First-principles data

| compound | space group | system | method | remark | result | experiment |
|---|---|---|---|---|---|---|
| orthorhombic C8O4Te2 | Pca2_1 | - | PBEsol+D3(BJ) | - | orientationally averaged effective hole mass (harmonic average) 1.817 m0 | - |
| NbIrGa5 | P4/mmm | at 10 GPa | DFT-r2SCAN | - | cell volume per atom 15.4 Å³/atom | - |
| BiFeO3 | R3m | - | MS-B86bl | - | largest atomic spin magnetic moment 4.138 μB | BiFeO3 (R3c): ordered moment = 3.75 μB (for Fe) |
| cubic Zr8V3CrIr4 | Pm-3m | - | PET-OMat-S (machine-learned potential) | - | formation energy per atom -0.41 eV/atom | - |
| tetragonal Hg2PbSiAs4 | I-42m | - | DFT-r2SCAN | - | density of states N(E) averaged over approximately E_F ± 0.2 eV 0.209 states/eV per atom | - |
| trigonal actinium oxide | P-3m1 | - | DFT-r2SCAN | - | electron band mass 0.33 m0 | - |
| tetragonal Mo8Cr | I4/mmm | (001) in-plane biaxial strain of +2%, no out-of-plane cell relaxation | HSE12s | - | density of states N(E) averaged over approximately E_F ± 0.2 eV 0.464 states/eV per atom | - |
| CaMg2S3 | C2/c | - | DD-r²SCANH | - | theoretical band gap 4.90 eV | - |
| tetragonal IrMn | P4/mmm | (001) in-plane biaxial strain of +1.5%, no out-of-plane cell relaxation | DFT-r2SCAN | - | density of states N(E) averaged over approximately E_F ± 0.4 eV 1.123 states/eV per atom; largest atomic spin magnetic moment 3.615 μB; orbital magnetic moment of the most magnetic element 0.071 μB; total energy per atom referenced to zero strain 7.483 meV atom⁻¹; average in-plane stress (σ_xx + σ_yy)/2 (tensile > 0) 5.415 GPa | - |
| tetragonal HfZrNbSb | I4/mmm | fixed ZrTiNbSb cell | DFT-HSE06 | - | density of states N(E) averaged over approximately E_F ± 0.2 eV 0.401 states/eV per atom | - |
| tetragonal In2PbF4 | I4/mmm | - | DFT (LDA) | - | bulk modulus B 38 GPa | - |
| hexagonal La12PdAuIn4 | P-62m | - | optPBE-vdW | - | density of states N(E) averaged over approximately E_F ± 0.4 eV 1.370 states/eV per atom | - |
| Nb3Co8Pt | P3m1 | at 6 GPa | DFT-r2SCAN | - | theoretical band gap 0.00 eV | - |
| orthorhombic ZrTi5S8 | Cmmm | - | DFT-PBEsol | - | cell volume per atom 16.5 Å³/atom | - |
| monoclinic BiAlB2O6 | C2 | - | GLLB-SC | - | theoretical band gap 7.08 eV | - |
| rhombohedral Pd3Si4 | R-3m | +2.4% equibiaxial strain in (0001) | DFT-PBEsol | - | cell volume per atom 16.0 Å³/atom | - |
| La2Ir3CuTl4 | P-4m2 | - | DFT-r2SCAN | - | cell volume per atom 22.9 Å³/atom | - |
| hexagonal LuNi5 | P6/mmm | - | DFT-r2SCAN | - | unit cell dimension a 4.789 Å; c 3.912 Å; mass density 10.01 g/cm^3; nearest-neighbor distance averaged over all atoms 2.457 Å | a = 4.832 Å |
| CuTiF6 | I4/m | - | DFT-PBEsol | without LO-TO splitting | maximum zone-center phonon frequency (no LO-TO splitting) 647 1/cm | - |
| A15 V3Pd | - | - | SCAN+rVV10 | - | density of states N(E) averaged over approximately E_F ± 0.2 eV 1.442 states/eV per atom | - |
| RuIrCo | P3m1 | at 12 GPa | PBEsol+DMFT | - | maximum long-time d-shell magnetic moment in the paramagnetic phase 0.549 μB; highest instantaneous on-site magnetic moment of the d electrons 1.565 μB; quasiparticle mass renormalization 1.621 | - |
| rhombohedral Ge3Si3C4 | R3m | - | SevenNet-l3i5 (machine-learned potential) | - | minimum optical phonon frequency ω_min at the Γ point (imaginary modes negative) 42.95 1/cm | - |
| rhombohedral Al5SeP4 | R-3m | - | DFT-PBEsol | - | formation energy per atom -0.45 eV/atom | - |
| trigonal CsScMnCl6 | P312 | - | DFT-PBEsol | doubtful | orientationally averaged effective hole mass (harmonic average) 4.970 m0 | - |